We ran HSE06 hybrid DFT on a disordered solid solution of Ca2.25Sr0.75SiO (Pnma) and found that its calculated energy gap including spin-orbit interaction is 0.57 eV and its calculated bowing parameter b of the energy gap is 0.18 eV.
When monoclinic Cl8In2NpSr (P2/m) is calculated with r²SCAN+rVV10, the calculated energy gap including spin-orbit interaction is 0.00 eV.
When orthorhombic S4SbSc5 (Immm) is calculated with r2SCAN meta-GGA, the calculated energy gap including spin-orbit interaction is 0.00 eV.
We ran HSE06 hybrid DFT on a disordered solid solution of Y0.65La0.35NbO4 (C2/c) and found that its calculated energy gap including spin-orbit interaction is 5.26 eV, its calculated smallest valence-to-conduction band separation at the same k-point is 5.37 eV and its calculated bowing parameter b of the energy gap is 0.10 eV.
When Ca3BiO6 (R-3) is calculated with r2SCAN meta-GGA, the calculated energy gap including spin-orbit interaction is 0.00 eV.
When a disordered solid solution of AgAl0.767In0.233O2 (R-3m) is calculated with HSE06 hybrid DFT, the calculated energy gap including spin-orbit interaction is 2.49 eV, the lowest direct bandgap Eg^dir at the computed k-points is 4.19 eV and the calculated bowing parameter b of the energy gap is 0.16 eV.
When a disordered solid solution of CuGaTeS (I-42d) is calculated with HSE06 hybrid DFT, the calculated energy gap including spin-orbit interaction is 1.23 eV.
We ran HSE06 hybrid DFT on a disordered solid solution of MgGe0.5Si0.5N2 (Pna21) and found that its calculated energy gap including spin-orbit interaction is 4.87 eV, its calculated smallest valence-to-conduction band separation at the same k-point is 4.96 eV and its calculated bowing parameter b of the energy gap is 0.38 eV.
When orthorhombic uranium tetraaluminide (Imma) is calculated with r2SCAN meta-GGA, the calculated energy gap including spin-orbit interaction is 0.00 eV.
Experiment gives As3W2 (C2/m) a band gap of 0 eV (metallic, no gap). When monoclinic As3W2 (C2/m) is calculated with r2SCAN meta-GGA, the calculated energy gap including spin-orbit interaction is 0.00 eV.
When a disordered solid solution of AgAl0.367In0.633O2 (R-3m) is calculated with HSE06 hybrid DFT, the calculated energy gap including spin-orbit interaction is 1.98 eV, the lowest direct bandgap Eg^dir at the computed k-points is 4.35 eV and the calculated bowing parameter b of the energy gap is 0.27 eV.
We ran r2SCAN meta-GGA on rhombohedral C2TaTi (R-3m) and found that its calculated energy gap including spin-orbit interaction is 0.00 eV.
When a disordered solid solution of Sc2Te1.5S1.5 (Fddd) is calculated with HSE06 hybrid DFT, the calculated energy gap including spin-orbit interaction is 0.69 eV, the calculated smallest valence-to-conduction band separation at the same k-point is 0.92 eV, the calculated bowing parameter b of the energy gap is 1.45 eV and the bowing parameter b (with SOC) is 1.59 eV.
When a disordered solid solution of Ga0.631In0.369P (F-43m) is calculated with HSE06 hybrid DFT, the calculated energy gap including spin-orbit interaction is 2.13 eV and the calculated bowing parameter b of the energy gap is 0.73 eV.
When a disordered solid solution of CdTe0.5Se0.5 (P63mc) is calculated with HSE06 hybrid DFT, the calculated energy gap including spin-orbit interaction is 1.23 eV, the calculated bowing parameter b of the energy gap is 0.69 eV and the bowing parameter b (with SOC) is 0.75 eV.
When a random alloy of Cd0.629Mg0.371Te (F-43m) is calculated with HSE06 hybrid DFT, the calculated energy gap including spin-orbit interaction is 1.91 eV and the calculated bowing parameter b of the energy gap is 0.23 eV.
When a disordered solid solution of B0.367Al0.633N (P63mc) is calculated with HSE06 hybrid DFT, the calculated energy gap including spin-orbit interaction is 5.35 eV.
When a disordered solid solution of Zr0.119Sn0.881O2 (P42/mnm) is calculated with HSE06 hybrid DFT, the calculated energy gap including spin-orbit interaction is 3.24 eV and the calculated bowing parameter b of the energy gap is -0.98 eV.
We ran HSE06 hybrid DFT on a random alloy of Sb1.25In0.75S3 (Pnma) (remark: The cell didn't keep the structure that is given, since its atoms moved up to 1.2 Å from their sites, so its values are those of a distorted form) and found that its calculated energy gap including spin-orbit interaction is 1.71 eV.
We ran r²SCAN+rVV10 on monoclinic Bi3Se6Te (P21/m) and found that its calculated energy gap including spin-orbit interaction is 0.00 eV.
When a disordered solid solution of WS0.067Te1.933 (P63/mmc) is calculated with HSE06 hybrid DFT, the calculated energy gap including spin-orbit interaction is 1.07 eV, the calculated smallest valence-to-conduction band separation at the same k-point is 1.37 eV and the calculated bowing parameter b of the energy gap is 0.58 eV.
When a disordered solid solution of Ca0.75Sr2.25SiO (Pnma) is calculated with HSE06 hybrid DFT, the calculated energy gap including spin-orbit interaction is 0.64 eV and the calculated bowing parameter b of the energy gap is 0.16 eV.
Experimentally, SnS0.9Se0.1 (alloy, orthorhombic, Pnma) has a smallest direct gap of 1.26 eV (film, UV-Vis transmission). When a disordered solid solution of SnSe0.1S0.9 (Pnma) is calculated with HSE06 hybrid DFT, the calculated energy gap including spin-orbit interaction is 1.14 eV, the calculated smallest valence-to-conduction band separation at the same k-point is 1.47 eV and the calculated bowing parameter b of the energy gap is 0.00 eV.
We ran HSE06 hybrid DFT on a disordered solid solution of Zn0.65Mg0.35WO4 (P2/c) and found that its calculated energy gap including spin-orbit interaction is 4.54 eV, its calculated smallest valence-to-conduction band separation at the same k-point is 4.59 eV and its calculated bowing parameter b of the energy gap is 0.16 eV.